compound  space group  system  method  result  experiment
EuRhAl4  Pmma  -  PBE+U  total magnetic moment per atom 0.00 μ_B/atom  -
strontium selenide  Fm3̄m  +3.6% shear strain between [001] and [110]  PBE+D3(BJ)  orientationally averaged electronic relative permittivity εr,∞ 5.371; orientationally averaged refractive index in the long-wavelength limit 2.317  unstrained SrSe (Fm-3m): refractive index = 2.22 (at 589 nm); unstrained SrSe (rock-salt, Fm-3m): electronic permittivity = 4.9
LuFe2  Fd-3m  -  PBEsol  near-Fermi-level density of states (DOS, window half-width ≈ 0.2 eV) 0.871 states/eV per atom; spin polarisation of the electronic states near the Fermi level 19.29 %; largest on-site spin moment 1.611 μB  ordered moment = 1.7 μB (for Fe, by neutron diffraction)
zirconium(IV) chloride  P2/c  -1.2% uniaxial strain along [100]  PBE+D3(BJ)  lowest ω_opt(Γ) (< 0 if imaginary) 45.30 1/cm; orientationally averaged electronic relative permittivity εr,∞ 3.392; orientationally averaged refractive index in the long-wavelength limit 1.842  -